DFT (r2SCAN) predicts that AgRhF4 in P21/c has a lattice constant a of 6.085 Å, a lattice constant b of 4.975 Å and a lattice constant c of 5.222 Å.
DFT-PBEsol predicts that Ni substituting for Li in β-LiPb in Pm-3m (12.5% Ni) has a lattice constant a of 3.489 Å, a mean distance from the doped site to its 8 nearest neighbours of 2.882 Å and a change in volume per atom of -2.063 %.
DFT (r2SCAN) predicts that Ge(Si) (5-fold site) in ThOsSi3 in I4mm (6.67% Ge doping) has a lattice constant a of 4.251 Å, a lattice constant c of 9.970 Å, a mean distance from the doped site to its 5 nearest neighbours of 2.646 Å and a change in volume per atom of 0.612 %.
DFT (r2SCAN) gives LaRhNiSnSb in Cmme a lattice constant a of 6.264 Å, a lattice constant b of 6.265 Å and a lattice constant c of 10.53 Å.
DFT (r2SCAN) predicts that V substituting for Ti in TiS in P63/mmc (1 in 18) has a lattice constant a of 3.263 Å, a lattice constant c of 6.394 Å, a mean distance from the doped site to its 6 nearest neighbours of 2.450 Å and a change in volume per atom of -0.589 %.
r2SCAN+rVV10 predicts that Ru substituting for Ta in 1T-TaS2 in P-3m1 (11.1% Ru) has a lattice constant a of 3.362 Å, a lattice constant c of 5.962 Å, a mean distance from the doped site to its 6 nearest neighbours of 2.436 Å and a change in volume per atom of 0.177 %.
DFT (r2SCAN) predicts that BaAg4Zn4 in I4/m has a lattice constant a of 9.248 Å, a lattice constant c of 4.462 Å, a density of 7.226 g/cm³, a mean distance to the nearest neighbour of 2.684 Å and a shortest distance between two atoms of 2.563 Å.
DFT (r2SCAN) gives Cu(Mn) in V6MnIn in Pm-3 (1 out of 4) a lattice constant a of 4.795 Å, a mean distance from the doped site to its 12 nearest neighbours of 2.716 Å and a change in volume per atom of 0.781 %.
DFT-PBEsol gives Ga substituting for Co in Mn7Co in Fm-3m (1 in 4) (remark: doubtful) a lattice constant a of 6.952 Å, a mean distance from the doped site to its 12 nearest neighbours of 2.549 Å and a change in volume per atom of 2.363 %.
r2SCAN+rVV10 gives TaMo3S7Te in P3m1 a lattice constant a of 3.256 Å and a lattice constant c of 25.05 Å.
Measurements on CsZn4As3 (P4/mmm) find a = 4.179, c = 10.571 Å (200 K, diffraction). DFT (r2SCAN) predicts that CsZn4As3 in P4/mmm has a lattice constant a of 4.172 Å and a lattice constant c of 10.70 Å.
In the lab, HfSi (Pnma) shows a = 6.889, b = 3.772, c = 5.223 Å (diffraction, on the paper's own axes). DFT (r2SCAN) gives FeB-type hafnium monosilicide a lattice constant a of 6.864 Å, a lattice constant b of 3.769 Å and a lattice constant c of 5.221 Å.
DFT (r2SCAN) gives La(Hf) in Hf2Ge in I4/mcm (1 out of 16) a lattice constant a of 6.654 Å, a lattice constant c of 5.344 Å, a mean distance from the doped site to its 15 nearest neighbours of 3.283 Å and a change in volume per atom of 2.706 %.
DFT (r2SCAN) gives Ga(Zn) (site 2 of 2) in TaPt4Zn3 in P4/mmm (16.7% Ga doping) (remark: doubtful: the k-mesh, or the interpolation on it, may be too coarse) a lattice constant a of 2.843 Å and a lattice constant c of 14.59 Å.
DFT (r2SCAN) gives P(Se) (next to 2 Cd and 2 Hg) in Cd2HgSe2Te in Cm (1 out of 12) a lattice constant a of 14.70 Å, a lattice constant b of 4.424 Å, a lattice constant c of 6.279 Å, a mean distance from the doped site to its 4 nearest neighbours of 2.481 Å and a change in volume per atom of -0.938 %.
In experiments on Rh2CuSn (Fm-3m), a = 6.146 Å (diffraction). DFT (r2SCAN) predicts that L21 Rh2CuSn has a lattice constant a of 6.154 Å, a density of 11.06 g/cm³, a mean distance to the nearest neighbour of 2.665 Å and a shortest distance between two atoms of 2.665 Å.
DFT (r2SCAN) gives Hf(Lu) in LuCuO2 in P63/mmc (1 out of 8) a lattice constant a of 3.407 Å, a lattice constant c of 11.37 Å, a mean distance from the doped site to its 6 nearest neighbours of 2.107 Å and a change in volume per atom of -1.288 %.
DFT (r2SCAN) gives P(O) (next to 6 La) in La3CdO4 in Pm-3m (25% P doping) a lattice constant a of 5.446 Å, a mean distance from the doped site to its 6 nearest neighbours of 2.723 Å and a change in volume per atom of 20.05 %.
DFT (r2SCAN) predicts that Br substituting for O in antiperovskite Ba3SnO in Pm-3m (1 in 8) has a lattice constant a of 5.550 Å, a mean distance from the doped site to its 6 nearest neighbours of 3.069 Å and a change in volume per atom of 4.644 %.
DFT (r2SCAN) predicts that Fe(Pt) in RhPtCu2 in Cm (1 out of 9) has a lattice constant a of 4.623 Å, a lattice constant b of 2.668 Å, a lattice constant c of 8.694 Å, a mean distance from the doped site to its 12 nearest neighbours of 2.644 Å and a change in volume per atom of -0.563 %.
DFT (r2SCAN) gives P(O) (site 2 of 2) in CaNi4O8 in R-3m (12.5% P doping) a lattice constant a of 5.742 Å, a mean distance from the doped site to its 3 nearest neighbours of 2.187 Å and a change in volume per atom of 1.366 %.
DFT (r2SCAN) gives Hf substituting for Nb in Ti3Ta4NbC4 in P3m1 (1 in 4) a lattice constant a of 3.096 Å, a lattice constant c of 19.76 Å, a mean distance from the doped site to its 3 nearest neighbours of 2.253 Å and a change in volume per atom of 0.479 %.
DFT-PBEsol predicts that a (100)-oriented film of ordered In0.25Ga0.75 (t_film ≈ 8 Å, surface ∥ parent {110}_tet) has a lattice constant a of 4.068 Å, a lattice constant b of 9.565 Å, a mean distance to the nearest neighbour of 2.877 Å and a height between the outermost atoms of 6.875 Å.
DFT-PBEsol predicts that HgCdSeTe in R3m has a lattice constant a of 4.472 Å and a lattice constant c of 21.84 Å.
DFT (r2SCAN) predicts that Ge substituting for As in InB2P2As in P3m1 (1 in 4) has a lattice constant a of 3.520 Å, a lattice constant c of 9.153 Å, a mean distance from the doped site to its 4 nearest neighbours of 2.123 Å and a change in volume per atom of -0.983 %.
hybrid DFT (HSE06) predicts that ZnGaNO in Pmc21 has a lattice constant a of 3.211 Å, a lattice constant b of 5.615 Å, a lattice constant c of 5.208 Å, a density of 5.840 g/cm³, a mean distance to the nearest neighbour of 1.921 Å and a shortest distance between two atoms of 1.885 Å.
DFT (r2SCAN) predicts that Al(Cu) in delafossite ScCuO2 in R-3m (1 out of 7) has a lattice constant a of 3.237 Å, a lattice constant c of 16.87 Å, a mean distance from the doped site to its 2 nearest neighbours of 1.756 Å and a change in volume per atom of 0.619 %.
DFT-PBEsol gives CeScSb in I4/mmm a lattice constant a of 4.404 Å, a lattice constant c of 16.25 Å, a density of 6.468 g/cm³, a mean distance to the nearest neighbour of 3.084 Å and a shortest distance between two atoms of 3.024 Å.
DFT (r2SCAN) gives Zr substituting for Cu in TiCu2Al in Fm-3m (1 in 16) a lattice constant a of 6.046 Å, a mean distance from the doped site to its 8 nearest neighbours of 2.725 Å and a change in volume per atom of 3.326 %.
rVV10 gives As(Te) (next to 2 Mo and 1 V) in V2WMoTe8 in Pmm2 (1 out of 16) a lattice constant a of 3.604 Å, a lattice constant b of 13.76 Å, a lattice constant c of 6.302 Å, a mean distance from the doped site to its 3 nearest neighbours of 2.540 Å and a change in volume per atom of -1.240 %.
DFT (r2SCAN) predicts that Al substituting for Si (site 1 of 2) in HfWSi2C4 in P3m1 (1 in 8) has a lattice constant a of 3.236 Å, a lattice constant c of 10.94 Å, a mean distance from the doped site to its 4 nearest neighbours of 2.027 Å and a change in volume per atom of 1.016 %.
r2SCAN+rVV10 predicts that I(Se) (site 3 of 5) in ordered GeS0.125Se0.875 in Pm (1 out of 14) has a lattice constant a of 4.525 Å, a lattice constant b of 7.545 Å, a lattice constant c of 11.01 Å, a mean distance from the doped site to its 3 nearest neighbours of 2.994 Å and a change in volume per atom of 0.608 %.